Calculated properties

formula & space group & case & functional & remark & result & experimental value \\
\hline
IrTe6I3 & R-3c & Fe substituting for Ir, 1 in 4 & r2SCAN+rVV10 & - & lattice constant a 15.51 Å; lattice constant c 9.969 Å; mean distance from the doped site to its 6 nearest neighbours 2.674 Å; change in volume per atom -0.228 % & - \\
SrAg6In4 & P3 & thallium replacing indium (TlIn) (11-fold site), 1 in 12 & r2SCAN & - & lattice constant a 7.799 Å; lattice constant c 4.666 Å; mean distance from the doped site to its 11 nearest neighbours 3.153 Å; change in volume per atom 0.451 % & - \\
Ca2PbI6 & P-31m & - & HSE06+D3 & - & lattice constant a 7.901 Å; lattice constant c 7.147 Å; density 4.508 g/cm³; mean distance to the nearest neighbour 3.156 Å; mean spacing of the layers 7.147 Å & - \\
Zn3STe2 & P63mc & Se substituting for S, 1 in 8 & r2SCAN & - & lattice constant a 4.165 Å; lattice constant c 20.49 Å; mean distance from the doped site to its 4 nearest neighbours 2.529 Å; change in volume per atom 0.540 % & - \\
MgCu2GeTe4 & I-42m & - & r2SCAN & - & lattice constant a 6.167 Å; lattice constant c 11.96 Å & - \\
hP12-WB2 & P63/mmc & S substituting for B (site 3 of 3), 1 in 32 & r2SCAN & - & lattice constant a 3.026 Å; lattice constant c 14.02 Å; mean distance from the doped site to its 3 nearest neighbours 2.067 Å; change in volume per atom 1.394 % & - \\
Zr2Pt2GaBi & I-42d & - & HSE06 & - & lattice constant a 6.338 Å; lattice constant c 12.63 Å; density 11.14 g/cm³; mean distance to the nearest neighbour 2.680 Å; mean distance from Zr to its 10 nearest neighbours 2.996 Å & - \\
Cs2CaCd2Te4 & P-1 & strontium replacing cesium (SrCs), 1 in 8 & r2SCAN & - & lattice constant a 4.736 Å; lattice constant b 8.798 Å; lattice constant c 9.011 Å; mean distance from the doped site to its 10 nearest neighbours 3.912 Å; change in volume per atom -1.588 % & - \\
SbTe & P-3m1 & - & r2SCAN+rVV10 & - & lattice constant a 4.305 Å; lattice constant c 24.24 Å & a = 4.26, c = 23.9 Å (BiSe type) \\
L12 FePd3 & - & antimony replacing iron (SbFe), 11.1% Sb & r2SCAN & - & lattice constant a 3.879 Å; mean distance from the doped site to its 12 nearest neighbours 2.793 Å; change in volume per atom 1.467 % & - \\
GdAuCu4 & F-43m & Zn substituting for Cu, 1 in 16 & PBEsol & - & lattice constant a 7.055 Å; mean distance from the doped site to its 6 nearest neighbours 2.508 Å; change in volume per atom 0.684 % & - \\
Y2S3 & Pnma & - & r2SCAN & - & lattice constant a 10.64 Å; lattice constant b 3.872 Å; lattice constant c 10.51 Å & - \\
RbNaS & P4/nmm & - & r2SCAN & - & lattice constant a 4.690 Å; lattice constant c 7.556 Å & a = 4.696, c = 7.559 Å (diffraction) \\
Ru5Co3 & P3m1 & Mo substituting for Ru (site 4 of 5), 5% Mo & PBEsol & - & lattice constant a 2.644 Å; lattice constant c 16.35 Å; mean distance from the doped site to its 12 nearest neighbours 2.621 Å; change in volume per atom 0.428 % & - \\
ordered Zr0.375Ti0.625Si & Pm & silver replacing titanium (AgTi) (site 5 of 5), 10% Ag & r2SCAN & - & lattice constant a 6.742 Å; lattice constant b 3.700 Å; lattice constant c 10.30 Å; mean distance from the doped site to its 7 nearest neighbours 2.748 Å; change in volume per atom 1.012 % & - \\
BaCu3O4 & Cmmm & gadolinium replacing barium (GdBa), 1 in 4 & PBEsol & - & lattice constant a 5.455 Å; lattice constant b 10.91 Å; lattice constant c 3.727 Å; mean distance from the doped site to its 8 nearest neighbours 2.479 Å; change in volume per atom -5.776 % & - \\
SnGeO3 & P2_1/c & antimony replacing germanium (SbGe), 1 in 8 & rVV10 & - & lattice constant a 6.577 Å; lattice constant b 9.009 Å; lattice constant c 6.104 Å; mean distance from the doped site to its 4 nearest neighbours 2.058 Å; change in volume per atom 0.135 % & - \\
Nb8AsP7 & Amm2 & - & r2SCAN & - & lattice constant a 3.347 Å; lattice constant b 6.722 Å; lattice constant c 23.00 Å & - \\
Ba2Zn4AlSn3 & C222 & nickel replacing zinc (NiZn) (site 2 of 3), 1 in 12 & r2SCAN & - & lattice constant a 6.556 Å; lattice constant b 6.559 Å; lattice constant c 11.34 Å; mean distance from the doped site to its 4 nearest neighbours 2.610 Å; change in volume per atom -1.117 % & - \\
Ta2NbO6 & P4_2/mnm & - & r2SCAN & - & lattice constant a 4.945 Å; lattice constant c 8.693 Å; density 8.604 g/cm³; mean distance to the nearest neighbour 2.019 Å; shortest distance between two atoms 1.984 Å & - \\
Ni2GaGe2 & Pmmn & - & r2SCAN & - & lattice constant a 4.025 Å; lattice constant b 4.118 Å; lattice constant c 8.402 Å; density 7.924 g/cm³; mean distance to the nearest neighbour 2.449 Å; shortest distance between two atoms 2.443 Å & - \\
GaAl3As4 & P3m1 & Sn substituting for Ga (site 2 of 2), 25% Sn & r2SCAN & - & lattice constant a 4.014 Å; lattice constant c 26.80 Å; mean distance from the doped site to its 4 nearest neighbours 2.731 Å; change in volume per atom 2.271 % & - \\
InNiF6 & R-3 & cadmium replacing indium (CdIn), 1 in 4 & r2SCAN & doubtful: the cells may be in different spin or electronic states, so their differences needn't come from the stated change & lattice constant a 4.997 Å; lattice constant c 13.76 Å; change in volume per atom -2.946 % & - \\
Pd5BiSe2 & I4/mmm & - & r2SCAN+D3(BJ) & - & lattice constant a 4.173 Å; lattice constant c 17.20 Å; density 9.965 g/cm³; mean distance to the nearest neighbour 2.568 Å; mean spacing of the layers 8.602 Å & - \\
HfSe2 & - & arsenic replacing selenium (AsSe) in a sheet, 1 in 32 & r2SCAN & - & lattice constant a 3.764 Å; height between the outermost atoms 3.167 Å; mean distance from the doped site to its 3 nearest neighbours 2.624 Å; change in area per atom -0.612 % & - \\
cubic Laves phase YCo2 & - & lutetium replacing yttrium (LuY), 1 in 8 & r2SCAN & - & lattice constant a 7.158 Å; mean distance from the doped site to its 16 nearest neighbours 2.980 Å; change in volume per atom -0.663 % & - \\
BaRh2Si2 & P21/c & - & r2SCAN & - & lattice constant a 7.922 Å; lattice constant b 6.718 Å; lattice constant c 7.685 Å; density 6.487 g/cm³; mean distance to the nearest neighbour 2.511 Å; β of the conventional cell 91.36 ° & a = 7.926, b = 6.645, c = 7.679 Å (single crystal, single-crystal diffraction, on the paper's own axes) \\
ZrVS4 & Pc & - & r2SCAN & - & lattice constant a 6.055 Å; lattice constant b 6.096 Å; lattice constant c 6.309 Å; density 3.916 g/cm³; mean distance to the nearest neighbour 2.417 Å; β of the conventional cell 100.0 ° & - \\
Ca2Pd3Sb & P6_3/mmc & indium replacing antimony (InSb), 1 in 6 & r2SCAN & - & lattice constant a 5.645 Å; lattice constant c 8.748 Å; mean distance from the doped site to its 6 nearest neighbours 2.731 Å; change in volume per atom 0.179 % & - \\
InSn2Se4 & I-42d & - & r2SCAN & - & lattice constant a 9.949 Å; lattice constant c 8.129 Å; density 5.516 g/cm³; mean distance to the nearest neighbour 2.688 Å; shortest distance between two atoms 2.640 Å & - \\
Sr4Te3 & R-3m & - & r2SCAN & - & lattice constant a 4.674 Å; lattice constant c 46.04 Å; density 4.194 g/cm³; mean distance to the nearest neighbour 3.333 Å; shortest distance between two atoms 3.328 Å & - \\
Rh5Pt7 & C2/m & - & r2SCAN & - & lattice constant a 11.66 Å; lattice constant b 3.869 Å; lattice constant c 8.706 Å & - \\